DFT results

At the DFT (r2SCAN) level, ZrZnCu (space group P-6m2) shows a ρ of 7.688 g cm⁻³, a mean nearest-neighbour (NN) spacing of 2.641 Å, a unit-cell parameter a of 4.366 Å, a lattice parameter c of 2.880 Å and an average of the 11 shortest interatomic distances from the Zn site of 2.795 Å.

At the MS-B86bl level, TiCu7 (space group Fm-3m) (lattice fixed to that of TiIr7) shows a theoretical band gap of 0.0 eV.

At the PBEsol+DMFT level, Rh2NiIn4 (space group I4/mmm) shows a theoretical band gap of 0.0 eV.

According to DFT (r2SCAN), SrIrNiB2 (space group I-4m2) has an electronic DOS in a window of about ±0.2 eV centered on the Fermi energy of 0.350 states/eV per atom.

According to hybrid DFT (HSE06), Ag4Zn2Al (space group Cmmm) has a formation energy from the elements of 0.0 eV atom⁻¹.

At the DFT (r2SCAN) level, GaAl4N5 (space group Imm2) (-0.5% uniaxial deformation along [100]) shows an energy relative to the unstrained structure of 0.313 meV per atom and an applied uniaxial stress (σ > 0 for tension) of -1.696 GPa.

According to DD-RSH-CAM, CuAgGe2N2O2 (space group Pm) has a theoretical band gap of 3.0 eV.

According to SOGGA, Ba2Au (space group P-3m1) (remark: without LO-TO splitting) has a maximum zone-center phonon frequency (no LO-TO splitting) of 91 cm-1.

At the MS1 level, PdAgO2 (space group P63/mmc) shows a theoretical band gap of 0.0 eV.

According to PET-OMAD-S (machine-learned potential), cubic perovskite CsMgCl3 (space group Pm-3m) has a compression modulus of 35 GPa.

At the MACE-MPA-0 (machine-learned potential) level, Co2HfGa (space group P4/mmm) (+3% biaxial strain in the (001) plane) shows a lowest zone-centre optic mode frequency (negative when imaginary) of 102.9 cm-1.

According to HSE06+D3(BJ), K2ThIBr5 (space group Cm) has an average volume per atom of 39 Å3/atom.

According to DFT (r2SCAN), Ra2Be4AsP3 (space group Amm2) has a formation energy from the elements of -0.8 eV atom⁻¹.

According to hybrid DFT (HSE06), BaSrMo2O8 (space group Pm) (under biaxial strain of +1.6% in the (100) plane) has a maximum distance from Mo to its first-shell neighbors of 1.788 Å and a lattice strain Δd/d0 of the (100) planes of -1.849 %.

At the DFT (PBEsol) level, NiAs-type MgO (space group P63/mmc) shows an average volume per atom of 9 Å3/atom. As measured, MgO (Fm-3m) has a volume of 9.34 Å³/atom (diffraction).

According to PET-OMAD-S (machine-learned potential), Cd2HfZn3 (space group P4/mmm) has a formation energy from the elements of 0.0 eV atom⁻¹.

According to PET-OMAD-S (machine-learned potential), half-Heusler ZrPtPb has an average volume per atom of 22 Å3/atom.

According to DFT (PBEsol), Nb2Pt3 (space group I4/mmm) has a C33 of 416.8 GPa, a C44 of 138.4 GPa, a Poisson's ratio from the Hill-averaged bulk and shear moduli of 0.304, a polycrystalline P-wave velocity of 5.012 km/s, a shear sound speed (polycrystalline) of 2.658 km/s and a θD from elastic constants of 353.4 K.

According to r2SCAN+rVV10, Y2PdAg (space group Fm-3m) has a formation energy from the elements of -0.6 eV atom⁻¹.

At the DFT (PBEsol) level, MgCd3O4 (space group P-43m) (-0.75% uniaxial deformation along [110]) (remark: without LO-TO splitting) shows a maximum zone-center phonon frequency (no LO-TO splitting) of 491 cm-1.

According to PBEsol+D3(BJ), Cu2SnCl6 (space group R3) (under biaxial strain of +1.5% in the (0001) plane) has a theoretical band gap of 0.7 eV.

At the DFT (LDA) level, β1-Ni3Si shows a lowest zone-centre optic mode frequency (negative when imaginary) of 212.4 cm-1.

According to DFT (PBEsol), CaPtP (space group I41md) has a formation energy from the elements of -1.2 eV atom⁻¹.

According to DFT (PBEsol), NbV2SiC4 (space group P3m1) (remark: without LO-TO splitting) has a maximum zone-center phonon frequency (no LO-TO splitting) of 740 cm-1.